Computed values

* ScHf2TaO8 (space group I-4): DFT (PBEsol) (remark: doubtful) hole effective mass m_h* harmonically averaged over directions 1.639 m₀
* In3GaTe2Se2 (space group P3m1), -1% uniaxial strain along [1-100]: r²SCAN+D3(BJ) hole effective mass m_h* harmonically averaged over directions 0.205 m₀, strain energy E_s 0.603 meV per atom, uniaxial stress (tension positive) -0.575 GPa
* HfZrO4 (space group Pc), (001) plane strained biaxially by -1.5%: DFT (PBEsol) hole effective mass m_h* harmonically averaged over directions 2.141 m₀, strain energy E_s 7.900 meV per atom, half-trace of the in-plane stress tensor (compression negative) -7.425 GPa
* In2GaAlS6 (space group R3): DFT-LDA hole effective mass m_h* harmonically averaged over directions 0.645 m₀
* YScTa2O8 (space group P2): r2SCAN meta-GGA (remark: doubtful) hole effective mass m_h* harmonically averaged over directions 2.626 m₀
* InGa3Al4N8 (space group Cm), +1% uniaxial strain parallel to [001]: DFT (PBEsol) hole effective mass m_h* harmonically averaged over directions 0.752 m₀, strain energy E_s 0.936 meV per atom, uniaxial stress (tension positive) 2.749 GPa
* Mg2ZnHgSTe3 (space group Pmm2): DFT (PBEsol) hole effective mass m_h* harmonically averaged over directions 0.504 m₀
* ZnSiN2 (space group P3m1): DFT (PBE) hole effective mass m_h* harmonically averaged over directions 0.582 m₀, arithmetic mean of the Voigt and Reuss shear moduli 91.43 GPa, VRH Young's modulus 231.8 GPa, elastic modulus C11 299.4 GPa, elastic modulus C12 113.1 GPa
* TiFeTe (space group F-43m): r2SCAN meta-GGA hole effective mass m_h* harmonically averaged over directions 1.154 m₀, arithmetic mean of the Voigt and Reuss shear moduli 83.60 GPa, VRH Young's modulus 213.1 GPa, elastic modulus C11 300.9 GPa, elastic modulus C12 85.80 GPa
* Sc3InGa2N6 (space group P3m1): DFT-LDA hole effective mass m_h* harmonically averaged over directions 0.629 m₀
* Na4SnS4 (space group P-421c), -2% uniaxial strain along [110]: DFT (PBE) hole effective mass m_h* harmonically averaged over directions 1.047 m₀, strain energy E_s 1.093 meV per atom, uniaxial stress (tension positive) -0.609 GPa
* orthorhombic MgSiN2 (space group Pna21): DFT (PBEsol) hole effective mass m_h* harmonically averaged over directions 1.408 m₀
* K2MnS2 (space group Ibam), -0.8% uniaxial strain parallel to [100]: DFT (PBEsol) hole effective mass m_h* harmonically averaged over directions 0.932 m₀, maximum atom-resolved spin moment 4.057 μB, strain energy E_s 0.181 meV per atom, uniaxial stress (tension positive) -0.183 GPa; vs expt.: unstrained K2MnS2 (orthorhombic K2MnS2 type, Ibam): ordered moment 2.279 μB (single crystal, for Mn, 4 K, single-crystal neutron diffraction)
* InGaAl2N4 (space group Pm), +1.5% biaxial strain in the (010) plane: DFT (PBEsol) hole effective mass m_h* harmonically averaged over directions 0.491 m₀, strain energy E_s 5.826 meV per atom, half-trace of the in-plane stress tensor (compression negative) 5.325 GPa
* InGa3O6 (space group Cm): DFT (PBE) (remark: doubtful) hole effective mass m_h* harmonically averaged over directions 3.663 m₀
* SrCaTi2O6 (space group Cmcm), (001) plane strained biaxially by -1%: DFT (PBEsol) hole effective mass m_h* harmonically averaged over directions 1.500 m₀, strain energy E_s 2.601 meV per atom, half-trace of the in-plane stress tensor (compression negative) -3.554 GPa
* ZrPCl (space group P-4m2), pressurized to 0.5 GPa: DFT (PBEsol) hole effective mass m_h* harmonically averaged over directions 0.891 m₀
* WMoS4 (space group P-6m2): rev-vdW-DF2 (remark: doubtful: two programs disagree under rev-vdW-DF2) hole effective mass m_h* harmonically averaged over directions 0.735 m₀
* Hf2TeSeS2, nanosheet, strained +1% along both in-plane axes: DFT-LDA hole effective mass m_h* harmonically averaged over directions 0.206 m₀
* alpha-CdIn2Se4, (001)-plane biaxial strain: +1%, cell clamped out of plane: mBJ (remark: doubtful) hole effective mass m_h* harmonically averaged over directions 0.578 m₀
* GaAlPAs (space group Pmm2), -1.6% uniaxial strain parallel to [010]: rSCAN hole effective mass m_h* harmonically averaged over directions 0.245 m₀, strain energy E_s 2.354 meV per atom, uniaxial stress (tension positive) -2.187 GPa
* normal spinel MgGa2O4: DFT-LDA (remark: doubtful) hole effective mass m_h* harmonically averaged over directions 1.435 m₀
* NaLiTaNbO6 (space group R3): DFT (PBE) hole effective mass m_h* harmonically averaged over directions 2.850 m₀
* Sc2Cd3SnO8 (space group Cm), +1% uniaxial strain parallel to [001]: DFT (PBEsol) hole effective mass m_h* harmonically averaged over directions 3.759 m₀, strain energy E_s 0.348 meV per atom, uniaxial stress (tension positive) 0.915 GPa
* Ga3AlP4 (space group Pmm2), [001] axis strained by -3%, remaining dimensions unchanged: PBE+D3(BJ) hole effective mass m_h* harmonically averaged over directions 0.263 m₀, strain energy E_s 7.906 meV per atom, uniaxial stress (tension positive) -4.060 GPa
* Ba2ZrTiO6 (space group P4/mmm), pressurized to 4 GPa: DFT (PBEsol) hole effective mass m_h* harmonically averaged over directions 1.225 m₀
* NaAgTa2O6 (space group R3), at 2 GPa: mBJ (remark: doubtful) hole effective mass m_h* harmonically averaged over directions 2.634 m₀
* CsSrBr3 (space group P1): GLLB-SC (remark: doubtful) hole effective mass m_h* harmonically averaged over directions 2.055 m₀
* Sn2SeTe, nanosheet, strained +3% along both in-plane axes: r2SCAN meta-GGA hole effective mass m_h* harmonically averaged over directions 0.124 m₀, strain energy E_s 15.05 meV per atom, mean normal membrane stress (tension positive) 1.333 N/m
* Sn2ZrTiO6 (space group P4/mmm): DFT (PBEsol) hole effective mass m_h* harmonically averaged over directions 0.336 m₀
* AlBN2 (space group P-6m2): rev-vdW-DF2 (remark: doubtful) hole effective mass m_h* harmonically averaged over directions 1.921 m₀
* cubic LaAlO3 (space group Pm-3m): PW91 (remark: doubtful) hole effective mass m_h* harmonically averaged over directions 0.914 m₀